Calculated properties

intermetallic Hf2Ir (P4/mmm, tetragonal)
functional: DFT-PBEsol
bulk modulus B0: 165 GPa

intermetallic HfIrRhIn (I-4m2, tetragonal)
functional: MACE-MPA-0 (machine-learned potential)
bulk modulus B0: 191 GPa

Pb3Zn2Te5 (lead zinc telluride) (C2/m, monoclinic)
functional: DFT-PBEsol
bulk modulus B0: 44 GPa

ZnNiSb2 (zinc nickel antimonide) (P-3m1, trigonal)
functional: SevenNet-0 (machine-learned potential)
bulk modulus B0: 63 GPa

CsTlZrF6 (cesium thallium zirconium fluoride) (P312, trigonal)
functional: DFT (r2SCAN)
bulk modulus B0: 15 GPa

pyrite-type SnN2
functional: PET-OMAD-S (machine-learned potential)
bulk modulus B0: 195 GPa
experimental value: bulk modulus 219 GPa

InAlCl6 (C2)
functional: PET-MAD-S 1.6+D3(BJ) (machine-learned potential)
bulk modulus B0: 20 GPa

Ti4PtZn (P4/mmm)
functional: DFT-PBEsol
bulk modulus B0: 144 GPa

intermetallic Ir2Ru (Immm, orthorhombic)
functional: DFT-PBEsol
bulk modulus B0: 379 GPa

LuGaNb2O8 (lutetium gallium niobium oxide) (Cm, monoclinic)
functional: DFT-PBEsol
bulk modulus B0: 159 GPa

K2ZnSiTe4 (I-42m, tetragonal)
functional: N12
bulk modulus B0: 18 GPa

NbTiPd2Cu2Al2 (P-4m2, tetragonal)
functional: DFT-PBEsol
bulk modulus B0: 170 GPa

TiIrRhPt (Pmmm)
functional: PET-OMAD-S (machine-learned potential)
bulk modulus B0: 260 GPa

CaLaAg2As2 (P-3m1)
functional: PET-OMat-S (machine-learned potential)
bulk modulus B0: 58 GPa

HgTe (F-43m)
functional: PET-OMAD-S (machine-learned potential)
bulk modulus B0: 37 GPa
experimental value: bulk modulus 42.3 GPa

BeCN2 (I-4m2, tetragonal)
functional: DFT (LDA)
bulk modulus B0: 132 GPa

NbMo3Al4 (Pm)
functional: DFT-PBEsol
bulk modulus B0: 172 GPa

V2WB6 (vanadium tungsten boride) (R-3m, rhombohedral)
functional: PET-OMat-S (machine-learned potential)
bulk modulus B0: 267 GPa

intermetallic RhCu2In (P4/mmm, tetragonal)
functional: DFT-PBEsol
bulk modulus B0: 166 GPa

Ti2N2S (P-3m1)
functional: DFT-PBEsol
bulk modulus B0: 182 GPa

Sn2GeSi5 (Pmm2, orthorhombic)
functional: hybrid DFT (HSE06)
bulk modulus B0: 77 GPa

Mg4AsPN6 (Cm, monoclinic)
functional: DFT-PBEsol
bulk modulus B0: 146 GPa

W2IrRh (P4/mmm)
functional: DFT-PBEsol
bulk modulus B0: 344 GPa

Cs2Sn2Br4ClI (Amm2)
functional: DFT-PBEsol
bulk modulus B0: 20 GPa

AgAl2AsTe2 (I-4m2, tetragonal)
functional: DFT-PBEsol
bulk modulus B0: 57 GPa

GaTaO4 (gallium tantalum oxide) (F-43m, cubic)
functional: PET-OMAD-S (machine-learned potential)
bulk modulus B0: 94 GPa

intermetallic Ag2Pt5Cu (I4/mmm, tetragonal)
functional: EAM (force field)
bulk modulus B0: 243 GPa

intermetallic Y2Ga3Al3 (Pmmm, orthorhombic)
functional: DFT-PBEsol
bulk modulus B0: 77 GPa

Cs3SbTe3 (R3m, rhombohedral)
functional: MACE-MPA-0 (machine-learned potential)
bulk modulus B0: 5 GPa

TlGeSbI6 (P312, trigonal)
functional: PET-OMat-S (machine-learned potential)
bulk modulus B0: 12 GPa

CuAgZnSiSe4 (I-4, tetragonal)
functional: PET-OMat-S (machine-learned potential)
bulk modulus B0: 57 GPa

intermetallic V6Mo3W (Amm2, orthorhombic)
functional: PET-OMAD-S (machine-learned potential)
bulk modulus B0: 206 GPa